Within PET-OMat-S (machine-learned potential), Ge₂Si₃Sn (#156) is found to have a softest optical mode frequency at q = 0 (negative if unstable) of 57.11 1/cm.

HfTiV2O8 (Pm) was studied in PBE, where its E_form equals -2.77 eV per atom.

Within PBEsol, the (001) surface of alpha-cristobalite SiO2 (P41212) (21.1 Å film) is found to have a mean nearest-neighbour distance of 1.606 Å, a z_max − z_min of the slab's atomic positions of 20.15 Å and a minimum atomic pair distance r_min of 1.519 Å.

Within PBE, a sheet of SnGe2S2Se3Te is found to have an E_mix (reference: Sn₃S₂Se₃Te and Ge₃S₂Se₃Te sheets of the same type) of 11.51 meV/atom.

Within PBE, MoN₂W (#44) is found to have an E_form of -0.20 eV per atom.

A (112̄0)-oriented surface of CoPtSi₄ (#166) (5.8 Å slab) was studied in PBE, where its work function Φ equals 4.92 eV.

Within HSE06, a neutral arsenic-on-gallium antisite defect in AlAs₃GaIn (#156) (supercell of 24 atoms) is found to have a total magnetic moment per cell of 0.000 μ_B and a largest atomic spin magnetic moment of 0.000 μ_B.

S₃TeTi₂ (#156) was studied in LDA, where its E_form equals -1.21 eV per atom.

Within WC, CaPt₄Sc (#216) is found to have a D(E) averaged from about 0.4 eV below to about 0.4 eV above EF of 0.672 states/eV per atom.

Within GLLB-SC, a sheet of ZrPtS2Se2 (Pm) (2 layers) is found to have a calculated smallest direct gap of 1.140 eV.

A neutral tin-on-niobium antisite defect in A15 Nb₃Sn (supercell of 32 atoms) was studied in r2SCAN, where its D(E) averaged from about 0.4 eV below to about 0.4 eV above EF equals 0.857 states/eV per atom.

Zinc incorporated on the aluminum sublattice (site 1 of 2) in Al₂BGaSb₄ (#156) (1 of 8 replaced) was studied in PBE, where its D(E) averaged from about 0.4 eV below to about 0.4 eV above EF equals 0.109 states/eV per atom.

Within MACE-MPA-0 (machine-learned potential), a (112̄0)-oriented surface of AlN₂Sc (#156) (5.0 Å slab) is found to have a surface formation energy of 1.50 J/m^2.

Within LDA, oxygen incorporated on the nitrogen sublattice in MoN₂Ta (#164) (1 of 18 replaced) (remark: doubtful: it includes the strain energy of another functional's geometry) is found to have an energy of substitution of -0.66 eV.

Within GFN1-xTB (tight binding), phosphorus incorporated on the sulfur sublattice (next to 1 Nb and 2 W) in a sheet of NbS₄W (P doping level: 6.25%) is found to have a D(E) averaged from about 0.4 eV below to about 0.4 eV above EF of 0.642 states/eV per atom.

A neutral indium-on-gallium antisite defect (site 1 of 4) in GaInN₂ (#156) (supercell of 48 atoms) was studied in PBEsol, where its calculated highest occupied to lowest unoccupied eigenvalue gap equals 0.036 eV.

A (111)-oriented surface of body-centered cubic Au (17.8 Å slab) was studied in PBE+D3 (remark: doubtful: it includes the strain energy of another functional's geometry), where its surface formation energy equals 1.63 J/m^2. In the lab, Au (Fm-3m) shows a mean surface energy of 1.41 J/m² (near melting point).

NiPt₇ (#123) (two widely spaced dopants) was studied in PBEsol, where its D(E) averaged from about 0.4 eV below to about 0.4 eV above EF equals 1.517 states/eV per atom, its spin polarisation of the electronic states near the Fermi level equals -16.06 %, its total magnetic moment per cell equals 4.185 μ_B and its largest atomic spin magnetic moment equals 0.772 μ_B.

A (010) slab of N₂OSi₂ (roughly 8 Å in thickness, outermost N sites occupied by As) was studied in PBEsol, where its E_vac − E_VBM equals 4.91 eV.

KRb3Bi8 (P-4m2) was studied in PBE, where its D(E) averaged from about 0.4 eV below to about 0.4 eV above EF equals 0.563 states/eV per atom and its excess enthalpy over a mechanical mixture of Fd3̄m KBi₂ and Fd3̄m RbBi₂ equals -0.137 meV/atom.

Within PBE, CsCl-type CsH is found to have an E_form of -0.12 eV per atom. When CsH (Fm-3m) is measured, the formation enthalpy is -54.2 kJ/mol (at 298 K, from a table of recommended values).

Within HSE06+D3(BJ), Na2PdI2Br4 (I4/mmm) (remark: doubtful: the k-points may have missed a band edge, or a crossing of bands) is found to have a calculated VBM–CBM gap of 1.10 eV.

A 2D slab of 1T-Te₂Ti (#164) (2-layer) was studied in LDA, where its cleaving energy equals 0.34 J/m^2.

A (0001)-oriented surface of Cu₃Sn (#194) (4.2 Å slab) was studied in BLYP (remark: doubtful: the k-mesh, or the interpolation on it, may be too coarse), where its work function Φ equals 4.08 eV.

Within PBEsol, the (110) surface of zinc-blende CdS (F-43m) (8.4 Å film) is found to have an electron affinity of 4.45 eV. Experimentally, CdS (P63mc) has an electron affinity of 4.5 eV (approximate value).

Within PBEsol, Si substituting for Sb in Mg6GaSb (Pmm2) (1 in 4) is found to have a D(E) averaged from about 0.4 eV below to about 0.4 eV above EF of 0.432 states/eV per atom.

Within PBE, Pt6CoPdSi8 (Pm) (remark: doubtful: it includes the strain energy of another functional's geometry) is found to have an excess enthalpy over a mechanical mixture of P21/m Pt₃PdSi₄ and P21/m Pt₃CoSi₄ of 2.198 meV/atom.

Within HSE06@PBE, a sheet of BiTeI (P3m1) (1 layer) is found to have a calculated smallest direct gap of 2.511 eV. Experimentally, bulk BiTeI (P-3m1) has a band gap of 0.38 eV.

Co₅FeGa₂Ti₄ (#38) was studied in PBE, where its Co–neighbour distance averaged over the 12 closest atoms equals 2.601 Å.

InAl2GaO6 (R3) was studied in PBE+D3(BJ) (remark: doubtful: it includes the strain energy of another functional's geometry), where its excess enthalpy over a mechanical mixture of R3 InGa₃O₆ and R3 InAl₃O₆ equals -1.437 meV/atom.

Within PBEsol, a (110)-oriented surface of FeMnTiV (#99) (6.1 Å slab) (remark: doubtful) is found to have a mean nearest-neighbour distance of 2.396 Å, a z_max − z_min of the slab's atomic positions of 4.299 Å and a minimum atomic pair distance r_min of 2.337 Å.

A (112̄0) slab of LaLuO₃ (thickness: approx. 8 Å, indexing: ordered cell, substitution: Y for outermost La) was studied in SCAN, where its E_vac − E_VBM equals 4.67 eV.